VPBr, two-dimensional crystal, both in-plane lattice constants changed by +1% / DFT-r2SCAN (remark: doubtful) / magnetic moment 0.20 Bohr magnetons per atom
fcc Ta / PET-OMat-S (machine-learned potential) (remark: doubtful: the cell is unstable against strain in DFT) / elastic stiffness constant C11 49.51 GPa / elastic stiffness constant C12 213.1 GPa / elastic stiffness constant C44 25.32 GPa
tetragonal V2NbMo2C5 [I4/mmm] / DFT-r2SCAN / density of states within about 0.2 eV of the Fermi energy 0.508 states/eV per atom
tetragonal Hg2MnAs2O9 [I4cm] / PBE+U / maximum spin magnetic moment on a single atom 2.820 μ_B
monoclinic TiHf2NbC4 [C2/m], +1.6% isotropic strain within the (100) plane / DFT-PBEsol / average volume per atom 11.6 Å³/atom
ε-InSe / DFT (LDA) (remark: doubtful: the gap is so narrow that the bands may be crossed or inverted) / calculated band gap 0.05 eV [lab value: band gap 1.31 eV (4 K, near-band-edge photoluminescence peak)]
tetragonal MnFeNi2 [P4/mmm], -2% isotropic strain within the (001) plane / DFT-r2SCAN / density of states within about 0.4 eV of the Fermi energy 0.623 states/eV per atom / maximum spin magnetic moment on a single atom 3.333 μ_B
hexagonal ordered W0.5Mo0.5Se2 [P-6m2] / SevenNet-0+D3(BJ) (machine-learned potential) / average volume per atom 20.1 Å³/atom
monoclinic In3Al2P3As2 [Cm], +1.5% isotropic strain within the (001) plane / DFT-PBEsol / directionally averaged hole effective mass (harmonic mean) 0.173 mₑ / E(ε) − E(0) 3.767 meV atom⁻¹ / average in-plane stress (tensile positive) 1.657 GPa
rhombohedral InAlAsSb [R3m] / DFT-PBEsol / mass per unit volume 4.931 g/cm³ / mean nearest-neighbour distance 2.609 angstrom / unit cell dimension a 4.304 angstrom / unit cell dimension c 21.32 angstrom / mean In-site bond distance (CN = 4) 2.711 angstrom
trigonal ordered Na0.5Li2.5P [P3m1], under biaxial strain of +2% in the (0001) plane, other dimensions fixed / DFT-PBEsol / static k value 13.1
orthorhombic ZrSi3O8 [Fmm2], +1.5% isotropic strain within the (100) plane / DFT-r2SCAN (remark: doubtful) / directionally averaged hole effective mass (harmonic mean) 1.891 mₑ
trigonal NbMoN2 [P-3m1] / vdW-DF-cx (remark: doubtful: it includes the strain energy of another functional's geometry) / formation energy -0.94 eV atom⁻¹
CuPt-ordered In0.5Ga0.5As / r2SCAN+rVV10 / average volume per atom 25.3 Å³/atom
rhombohedral CoCu [R-3m], under an applied pressure of 12 GPa / DFT-PBE / average volume per atom 10.8 Å³/atom
orthorhombic MoAg [Cmmm], +3% axial strain along [100] at fixed cross-section / revTPSS / density of states within about 0.2 eV of the Fermi energy 0.717 states/eV per atom / average electron speed at the Fermi level 5.477 10⁵ m/s
orthorhombic Al3TaO7 [C2221] / DFT-HSE06 / calculated band gap 4.45 eV
trigonal TaSSe [P-3m1], P-3m1-type order, 25% pairs of dissimilar atoms / DFT-PBE (remark: doubtful: it includes the strain energy of another functional's geometry) / formation energy -0.92 eV atom⁻¹
orthorhombic Ge2HfTiO6 [Amm2], in the Sn2HfTiO6 lattice / DFT-PBEsol (remark: without LO-TO splitting) / top zone-centre optical mode 712 cm^-1
C, sheet, -0.5% uniaxial strain in its plane, at right angles to a shortest lattice vector / DFT-HSE06 (remark: doubtful) / vacuum work function 4.29 eV
monoclinic Mn3SSe2 [C2/m] / LAK / magnetic moment 0.00 Bohr magnetons per atom
trigonal MoSi2C3 [P3m1], +1% isotropic strain within the (0001) plane / DFT-PBEsol / (0001) out-of-plane strain -0.461 %
tetragonal BaSrZr2O6 [P4/mmm], +1.6% axial strain along [100] at fixed cross-section / DFT-PBEsol / mean nearest-neighbour distance 2.251 angstrom / minimum first-shell coordination distance d_min of O 2.053 angstrom / distance from O to its farthest first-shell neighbor 2.112 angstrom
tetragonal FeNi [P4/mmm], in the FePd lattice / DFT-PBE / density of states within about 0.2 eV of the Fermi energy 0.882 states/eV per atom / average electron speed at the Fermi level 3.873 10⁵ m/s / spin polarization near E_F -61.77 % / maximum spin magnetic moment on a single atom 2.912 μ_B / polarization-averaged intraband plasma energy 6.136 eV / Drude ħω_p (ab-plane component) 6.178 eV [lab value: unstrained FeNi (alloy, Fm-3m): ordered moment 2.6 μB (for Fe, neutron diffuse scattering)]